NiK2Br2Cl2 (Fmmm) by r2SCAN+U+rVV10 → n(Cl 3p) per atom summed over filled states 5.7, VBM-referenced center of mass of the occupied Cl 3p partial DOS -2.20 eV
Sr6P3N (R-3), hole carriers by r2SCAN + SOC (remark: The undoped crystal's own electrons and holes change the coefficient by 10 μV/K or more up to 10¹⁸ per cm³ at 900 K, and the second set's often at heavier doping and lower temperature too. Those values hang on the gap, and on giving electrons and holes the same relaxation time. r2SCAN usually makes a gap too narrow; The holes are so heavy that they may hop rather than move in bands, which the calculation assumes) → (PF/τ)_max (600 K) 3.6 ×10¹⁰ W/(m K² s), (PF/τ)_max (900 K) 4.3 ×10¹⁰ W/(m K² s)
AuPt4Sr2As3 (P-4m2) by r2SCAN → asymmetry parameter of the electric field gradient at Sr 0.18, electric field gradient (EFG) Vzz at gold nuclei 6.99 ×10²¹ V/m², asymmetry parameter of the electric field gradient at Au 0.00
Tl4GeS4 (Cc) by r2SCAN + SOC → thermoelectric power of the undoped crystal along its lowest-resistivity direction at 900 K 35 uV/K
SnIn2Au4Sb (Fmmm) by r2SCAN → elastic modulus c55 5.1 GPa
Ag(100)/monolayer WSe2 contact by r2SCAN+rVV10 → VL shift on addition of the two-dimensional layer -0.162 eV
SnRhRuHf (I-4m2) by r2SCAN → E above hull 40 meV/atom, cohesive energy 6.06 eV per atom, density of states at the Fermi level 0.26 per eV per atom, band value of the electronic specific heat coefficient 2.40 mJ/(mol K²), mass density 12.54 g/cm3, spin-orbit-corrected formation energy per atom -0.722 eV per atom
Al6(BO3)5F3 (P63/m), electrons by HSE06 + SOC → S at carrier concentration 1e+21 cm⁻³ and T = 900 K -32 uV/K
Mn3Ta2Zr (P4/mmm) by r2SCAN + SOC → orbital moment per Zr atom (M ∥ a) -0.005 μB
SnIrSr (C2/m), Ir-193 Moessbauer spectrometry by r2SCAN → ΔEQ(Ir) 4.09 mm/s, electric field gradient (EFG) Vzz at iridium nuclei 26.3 ×10²¹ V/m², asymmetry parameter of the electric field gradient at Ir 0.24
film of PbS(100) on InI(010) by r2SCAN+rVV10 with HSE06 band edges (remark: this method missed its lab check) → conduction-band edge of the film above that of the substrate -0.97 eV
ZrFeNiSi2 (I-4m2) by r2SCAN + SOC → orbital contribution to the Zr magnetic moment with spins oriented along [1 0 0.13] -0.003 μB, orbital contribution to the Fe magnetic moment with spins oriented along [1 0 0.13] 0.034 μB, Zr orbital magnetic moment (spin quantization axis along b) 0.000 μB, Fe orbital magnetic moment (spin quantization axis along b) 0.035 μB
ordered Ti3In0.75Ga0.25 (P4/mmm) by r2SCAN → Weiss temperature 594 K
hexagonal MoS2(0001)/trigonal GeO2(10-10) by r2SCAN+rVV10 → W_sep 0.25 J/m², shortest distance across the interface 3.13 Å, interface dipole potential -0.05 eV
ZrCl3 (P6_3/mcm) by r2SCAN+rVV10 → volume 26.2 Å³ per atom; vs measured: ZrCl3 (C2/m): volume 40.84 Å³/atom (diffraction)
Bi4Cu3La3 (I-43d), O_Bi defect by HSE06 → trap level Et − Ev (+1/0) 0.08 eV, trap depth Ec − Et (+1/0) 0.45 eV
Ti3Ir3Ge2Si (P-62m), 193Ir Mössbauer spectrum by r2SCAN → ΔEQ(Ir) -0.88 mm/s, electric field gradient (EFG) Vzz at iridium nuclei -5.03 ×10²¹ V/m², asymmetry parameter of the electric field gradient at Ir 0.90
rock-salt NaBr (Fm-3m) by SCAN → single-crystal elastic constant C12 10.2 GPa, single-crystal elastic constant C13 10.2 GPa; vs measured: C12 10.13 GPa (single crystal, 298 K)
EuNiGe3 (I4mm) by r2SCAN+U → Weiss temperature -9.4 K; vs measured: Curie-Weiss temperature 5.3 K (for Eu, by a Curie–Weiss fit, on a polycrystal)
AuPdNiTi (I-4m2), Au-197 Moessbauer spectrometry by r2SCAN → ΔEQ(Au) -2.03 mm/s, electric field gradient (EFG) Vzz at gold nuclei -19.1 ×10²¹ V/m², asymmetry parameter of the electric field gradient at Au 0.00
InNbTi6 (Pm-3) by r2SCAN → speed of the fastest magnons 15 km/s
Ag4CdGe2S7 (Cc) by r2SCAN → single-axis rms displacement u_rms (Ag, 298 K) 0.200 Å, single-axis rms displacement u_rms (Cd, 298 K) 0.148 Å, single-axis rms displacement u_rms (Ge, 298 K) 0.108 Å, single-axis rms displacement u_rms (S, 298 K) 0.134 Å
γ-Ag2WO4 (Fd-3m), on the r2SCAN structure by G0W0@HSE06 → calculated minimum vertical gap between the valence and conduction bands 4.34 eV; vs measured: band gap 3.21 eV (powder, diffuse reflectance)
CaNiOTe (P21/m) by r2SCAN → Ni spin moment magnitude (with SOC) 1.20 μB
PtGe(001) on BiOF(001) by r2SCAN+rVV10 with HSE06 band edges (remark: this method failed a lab check: a barrier's change between two metals on one substrate) → n-type Schottky barrier 0.22 eV
MoCeF6 (P312) by r2SCAN+U → average Bader volume of Ce 18.8 Å3, average Bader volume of Mo 12.9 Å3, average Bader volume of F 16.5 Å3
I4/mmm Ca4Bi2O(001) on P3121 GeO2(10-11) by r2SCAN+rVV10 → W_sep 1.18 J/m²
Cu2PtPd6 (P4_2/mnm) by r2SCAN + SOC → Pt orbital moment for magnetization along the c axis 0.169 μB, Cu orbital moment for magnetization along the c axis 0.000 μB, orbital moment μL of Pt with magnetisation parallel to [110] 0.161 μB, orbital moment μL of Cu with magnetisation parallel to [110] 0.002 μB
Bi2OS2 (P4/nmm), S_i defect by HSE06 (remark: further charges may be stable) → trap level Et − Ev (+4/0) 0.73 eV, trap depth Ec − Et (+4/0) 0.55 eV
Ca2CoRuO6 (P-1) by r2SCAN+U → elastic modulus c11 256 GPa, elastic modulus c12 126 GPa, elastic modulus c13 136 GPa, elastic modulus c22 245 GPa, elastic modulus c23 123 GPa, elastic modulus c33 282 GPa
Ce2CdO2Se2 (P42/nmc) by r2SCAN → electric field gradient (EFG) Vzz at cadmium nuclei -3.96 ×10²¹ V/m², asymmetry parameter of the electric field gradient at Cd 0.01, electric field gradient (EFG) Vzz at oxygen nuclei -0.57 ×10²¹ V/m², asymmetry parameter of the electric field gradient at O 0.92, absolute value of the nuclear quadrupole coupling constant of oxygen 0.352 MHz, highest O NQR frequency 0.094 MHz
Pt4RhW (Pmmm) by r2SCAN + SOC → W orbital magnetic moment (spin quantization axis along b) -0.010 μB, Rh orbital magnetic moment (spin quantization axis along b) 0.038 μB, orbital moment per W atom (M ∥ a) -0.011 μB, orbital moment per Rh atom (M ∥ a) 0.042 μB